First-principles data

formula & space group & case & theory & result & observed \\
\hline
ZrSnPtSe$_6$ & R3, No. 146 & - & rev-vdW-DF2 & lattice parameter a 6.515 angstrom; unit cell dimension c 18.22 angstrom; volumetric mass density 6.535 g/cm^3; mean NN distance 2.588 angstrom & - \\
MoReSe$_4$ & P$\bar{6}$m2, No. 187 & P = 3 GPa & rev-vdW-DF2 & lattice parameter a 3.251 angstrom; unit cell dimension c 12.53 angstrom; volumetric mass density 8.661 g/cm^3; mean NN distance 2.528 angstrom; min. Se–1NN distance 2.527 angstrom; largest Se–ligand distance in the first coordination shell 2.530 angstrom & - \\
InGaO$_3$ & R3c, No. 161 & (11$\bar{2}$0) plane strained biaxially by +3% & DFT (PBE) & lattice parameter a 5.420 angstrom; unit cell dimension c 14.47 angstrom; volumetric mass density 6.470 g/cm^3; mean NN distance 2.000 angstrom; min. O–1NN distance 1.946 angstrom; largest O–ligand distance in the first coordination shell 2.299 angstrom & - \\
hcp Y & P63/mmc & +1.5% uniaxial strain along [11-20] & r2SCAN meta-GGA & lattice parameter a 3.686 angstrom; unit cell dimension c 5.688 angstrom; volumetric mass density 4.370 g/cm^3; mean NN distance 3.556 angstrom; min. Y–1NN distance 3.556 angstrom; largest Y–ligand distance in the first coordination shell 3.740 angstrom & unstrained Y (hcp, P63/mmc): density 4.5 g/cm³ (293 K); unstrained Y (hexagonal, P63/mmc): a = 3.65 Å \\
NaCl-type CsBr & - & P = 3 GPa & DFT (PBEsol) & lattice parameter a 6.824 angstrom; volumetric mass density 4.447 g/cm^3; mean NN distance 3.412 angstrom; min. Cs–1NN distance 3.412 angstrom; largest Cs–ligand distance in the first coordination shell 3.412 angstrom; volume strain ε$_V$ -14.54 % & CsBr (CsCl type, Pm-3m) at ambient pressure: density 4.4 g/cm³; CsBr (β, rock-salt, Fm-3m) at ambient pressure: a = 7.23 Å \\
In$_2$Sb$_2$SeTe$_5$ & Cm, No. 8 & - & PBE+D3(BJ) & lattice parameter a 19.59 angstrom; unit-cell parameter b 4.225 angstrom; unit cell dimension c 7.284 angstrom; volumetric mass density 6.612 g/cm^3; mean NN distance 2.915 angstrom; angle between the a and c axes of the conventional cell 97.49 degrees & - \\
CrAlB$_3$ & Cm, No. 8 & (001) plane strained biaxially by -3% & DFT (PBEsol) & lattice parameter a 7.092 angstrom; unit-cell parameter b 2.852 angstrom; unit cell dimension c 4.746 angstrom; volumetric mass density 4.345 g/cm^3; mean NN distance 1.904 angstrom; min. Al–1NN distance 2.174 angstrom & - \\
NiCu$_2$Al & P2/m, No. 10 & (001) plane strained biaxially by +0.5% & DFT (PBE) & lattice parameter a 4.250 angstrom; unit-cell parameter b 2.743 angstrom; unit cell dimension c 4.352 angstrom; volumetric mass density 7.220 g/cm^3; mean NN distance 2.529 angstrom; min. Ni–1NN distance 2.529 angstrom & - \\
In$_4$S$_3$Se$_3$ & P2/m, No. 10 & (001) plane strained biaxially by -3% & r2SCAN+D3(BJ) & lattice parameter a 6.506 angstrom; unit-cell parameter b 3.761 angstrom; unit cell dimension c 9.557 angstrom; volumetric mass density 5.629 g/cm^3; mean NN distance 2.586 angstrom; min. In–1NN distance 2.498 angstrom & - \\
Pd$_2$NiPtGe$_4$ & Pm, No. 6 & (100) plane strained biaxially by -1.5% & DFT (PBEsol) & lattice parameter a 5.710 angstrom; unit-cell parameter b 3.525 angstrom; unit cell dimension c 5.988 angstrom; volumetric mass density 10.43 g/cm^3; mean NN distance 2.433 angstrom; min. Ni–1NN distance 2.398 angstrom & - \\
α-AgSbS$_2$ & C2/c, No. 15 & +1.5% strain applied along the [001] axis & r2SCAN meta-GGA & lattice parameter a 12.73 angstrom; unit-cell parameter b 4.583 angstrom; unit cell dimension c 13.46 angstrom; volumetric mass density 5.025 g/cm^3; mean NN distance 2.457 angstrom; min. Ag–1NN distance 2.390 angstrom & AgSbS2 (C2/c): a = 12.859, c = 13.227 Å (295 K, powder XRD, on the paper's own axes); unstrained AgSbS2 (miargyrite, C2/c): density 5.25 g/cm³ (specific gravity of mineral) \\
VW$_2$Ge$_3$Si$_3$ & Cm, No. 8 & (001) plane strained biaxially by -4.5% & DFT (PBEsol) & lattice parameter a 11.98 angstrom; unit-cell parameter b 3.089 angstrom; unit cell dimension c 7.921 angstrom; volumetric mass density 10.30 g/cm^3; mean NN distance 2.491 angstrom; min. Ge–1NN distance 2.506 angstrom & - \\
Na$_2$FeO$_3$ & Cmc2$_1$, No. 36 & (001) plane strained biaxially by -0.5% & DFT (PBEsol) & lattice parameter a 10.17 angstrom; unit-cell parameter b 6.451 angstrom; unit cell dimension c 5.092 angstrom; volumetric mass density 2.978 g/cm^3; mean NN distance 1.924 angstrom; min. Na–1NN distance 2.286 angstrom & - \\
GeSnSSe & R3m, No. 160 & P = 2 GPa & DFT (PBEsol) & lattice parameter a 3.945 angstrom; unit cell dimension c 19.58 angstrom; volumetric mass density 5.709 g/cm^3; mean NN distance 2.729 angstrom; min. Sn–1NN distance 2.756 angstrom; largest Sn–ligand distance in the first coordination shell 2.996 angstrom & - \\
Co5Cu & P-6m2 & +3% biaxial strain in the (0001) plane & DFT (PBE) & lattice parameter a 2.572 angstrom; unit cell dimension c 12.03 angstrom; volumetric mass density 8.635 g/cm^3; mean NN distance 2.465 angstrom; min. Co–1NN distance 2.436 angstrom; largest Co–ligand distance in the first coordination shell 2.572 angstrom & - \\
ScCdInO$_4$ & Imma, No. 74 & +3% strain applied along the [100] axis & DFT (PBE) & lattice parameter a 6.668 angstrom; unit-cell parameter b 6.535 angstrom; unit cell dimension c 9.084 angstrom; volumetric mass density 5.641 g/cm^3; mean NN distance 2.173 angstrom; min. In–1NN distance 2.211 angstrom & - \\
SnSSe & - & sheet, uniaxial strain ε$_{yy}$ = +2.25%, y in-plane and ⊥ shortest lattice vector & DFT (PBE) & lattice parameter a 3.769 angstrom; unit-cell parameter b 13.38 angstrom; mean NN distance 2.655 angstrom; thickness excluding van der Waals radii 3.269 angstrom; min. S–1NN distance 2.615 angstrom; largest S–ligand distance in the first coordination shell 2.652 angstrom & - \\
Sr$_2$ZrSnO$_6$ & P4/mmm, No. 123 & - & DFT (PBEsol) & lattice parameter a 4.102 angstrom; unit cell dimension c 8.135 angstrom; volumetric mass density 5.837 g/cm^3; mean NN distance 2.202 angstrom & - \\
SnSi$_3$C$_4$ & Amm2, No. 38 & -0.8% strain applied along the [100] axis & DFT (PBEsol) & lattice parameter a 3.174 angstrom; unit-cell parameter b 6.416 angstrom; unit cell dimension c 9.102 angstrom; volumetric mass density 4.497 g/cm^3; mean NN distance 1.912 angstrom; min. Sn–1NN distance 2.070 angstrom & - \\
RuCo$_3$NiSi$_{10}$ & Cm, No. 8 & -1% strain applied along the [010] axis & r2SCAN meta-GGA & lattice parameter a 12.64 angstrom; unit-cell parameter b 3.729 angstrom; unit cell dimension c 9.381 angstrom; volumetric mass density 5.258 g/cm^3; mean NN distance 2.302 angstrom; min. Ru–1NN distance 2.411 angstrom & - \\
Fe$_5$Co$_3$ & Im$\bar{3}$m, No. 229 & - & DFT (PBEsol) & lattice parameter a 5.606 angstrom; volumetric mass density 8.598 g/cm^3; mean NN distance 2.427 angstrom & - \\
MoRu$_4$ & P$\bar{6}$m2, No. 187 & (0001) plane strained biaxially by +1% & DFT (PBEsol) & lattice parameter a 2.737 angstrom; unit cell dimension c 21.43 angstrom; volumetric mass density 11.95 g/cm^3; mean NN distance 2.646 angstrom; min. Ru–1NN distance 2.622 angstrom; largest Ru–ligand distance in the first coordination shell 2.737 angstrom & - \\
zinc-blende SnGe & - & P = 1.5 GPa & DFT (PBE) & lattice parameter a 6.152 angstrom; volumetric mass density 5.457 g/cm^3; mean NN distance 2.664 angstrom; min. Ge–1NN distance 2.664 angstrom; largest Ge–ligand distance in the first coordination shell 2.664 angstrom; volume strain ε$_V$ -3.059 % & - \\
CdZnHf2O6 & R3 & - & DFT (PBEsol) & lattice parameter a 5.418 angstrom; unit cell dimension c 14.33 angstrom; volumetric mass density 8.627 g/cm^3; mean NN distance 2.053 angstrom & - \\
Pb$_2$CdSeTe$_2$ & I4mm, No. 107 & - & r2SCAN meta-GGA & lattice parameter a 4.455 angstrom; unit cell dimension c 18.69 angstrom; volumetric mass density 7.709 g/cm^3; mean NN distance 3.011 angstrom; min. Cd–1NN distance 2.816 angstrom; largest Cd–ligand distance in the first coordination shell 3.154 angstrom & - \\
h-WO$_3$ & P6/mmm, No. 191 & - & DFT (PBEsol) & lattice parameter a 7.403 angstrom; unit cell dimension c 3.808 angstrom; volumetric mass density 6.390 g/cm^3; mean NN distance 1.905 angstrom; shortest interatomic distance involving W 1.904 angstrom & a = 7.298, c = 3.899 Å (diffraction); WO3 (monoclinic, P21/c): density 7.2 g/cm³ \\
Hf$_3$ZrO$_8$ & Pmm2, No. 25 & - & DFT (PBE) & lattice parameter a 3.598 angstrom; unit-cell parameter b 7.193 angstrom; unit cell dimension c 5.241 angstrom; volumetric mass density 9.239 g/cm^3; mean NN distance 2.066 angstrom & - \\
Nb3WO8 & Cmmm & - & r2SCAN meta-GGA & lattice parameter a 6.989 angstrom; unit-cell parameter b 7.026 angstrom; unit cell dimension c 5.692 angstrom; volumetric mass density 7.018 g/cm^3; mean NN distance 1.994 angstrom; min. W–1NN distance 1.924 angstrom & - \\
SnGeTe$_2$ & R$\bar{3}$m, No. 166 & (0001) plane strained biaxially by +2.4% & DFT (PBEsol) & lattice parameter a 4.411 angstrom; unit cell dimension c 20.69 angstrom; volumetric mass density 6.377 g/cm^3; mean NN distance 3.042 angstrom; min. Sn–1NN distance 3.148 angstrom; largest Sn–ligand distance in the first coordination shell 3.148 angstrom & - \\
Zn$_2$SSe & P$\bar{4}$m2, No. 115 & (001) plane strained biaxially by +0.75% & r2SCAN meta-GGA & lattice parameter a 3.934 angstrom; unit cell dimension c 5.482 angstrom; volumetric mass density 4.733 g/cm^3; mean NN distance 2.377 angstrom; min. Se–1NN distance 2.439 angstrom; largest Se–ligand distance in the first coordination shell 2.439 angstrom & - \\
WMoO$_6$ & P4mm, No. 99 & (001) plane strained biaxially by -1.2% & DFT (PBE) & lattice parameter a 5.267 angstrom; unit cell dimension c 4.142 angstrom; volumetric mass density 5.431 g/cm^3; mean NN distance 1.811 angstrom; min. Mo–1NN distance 1.709 angstrom; largest Mo–ligand distance in the first coordination shell 1.890 angstrom & - \\
LiNaO & P4/nmm, No. 129 & - & DFT (PBEsol) & lattice parameter a 3.364 angstrom; unit cell dimension c 5.340 angstrom; volumetric mass density 2.524 g/cm^3; mean NN distance 2.116 angstrom; min. Na–1NN distance 2.366 angstrom; largest Na–ligand distance in the first coordination shell 2.974 angstrom & - \\